KLiTa2O6 (R3) was studied in PBEsol, where its computed band gap equals 2.8 eV. Within PET-OMat-S (machine-learned potential), Ag2 Bi1 In1 Sb2 (#160) is found to have a volume of 28 Å³/atom. In1 S1 (#160) (cell parameters taken from InSe) was studied in PBE+D3(BJ) (remark: without LO-TO splitting), where its highest zone-center phonon equals 259 cm-1. Experimentally, unstrained In1 S1 (Pnnm) has a highest zone-centre phonon of 317.6 cm⁻¹ (single crystal, 300 K, Raman scattering). B2 AgMg (#221) (cell parameters taken from AgCd) was studied in MACE-MPA-0 (machine-learned potential), where its shear modulus (Hill average) equals 19.78 GPa, its Young's modulus (Hill average) equals 52.15 GPa, its elastic constant C11 equals 58.15 GPa, its elastic constant C12 equals 42.70 GPa and its elastic constant C44 equals 36.37 GPa. In the lab, AgMg (Pm-3m) shows a C44 of 47.5 GPa (at 300 K, by ultrasonic pulse-echo, on a single crystal). In the lab, unstrained AgMg (beta', Pm-3m) shows a C11 of 83.8 GPa (single crystal, 300 K). In the lab, unstrained AgMg (Pm-3m) shows a C12 of 56.35 GPa (single crystal, 300 K, ultrasonic pulse-echo). Within PBEsol, Ga1 In1 P1 Sb1 (#25) is found to have a lattice constant a of 4.186 Å, a lattice constant b of 4.251 Å, a lattice constant c of 6.034 Å, a density of 5.216 g/cm³ and a mean distance to the nearest neighbour of 2.519 Å. Within PBEsol, Co3NiSi8 (Pmmm) (+1% biaxial strain in the (001) plane) (remark: doubtful: the average over energy may be far from the value at the Fermi level itself, and can even change the other way) is found to have a density of states within about 0.4 eV of the Fermi level of 0.268 states/eV per atom. NaLaZr2O6 (Pmma) (+3.6% biaxial strain in the (010) plane, other dimensions held) was studied in r2SCAN, where its electron effective mass equals 0.80 m_e. AuSb2 (Fm-3m) was studied in PET-OMat-S (machine-learned potential), where its volume equals 27 Å³/atom. Measurements on AuSb2 (Fm-3m) find a volume of 24.57 Å³/atom (diffraction).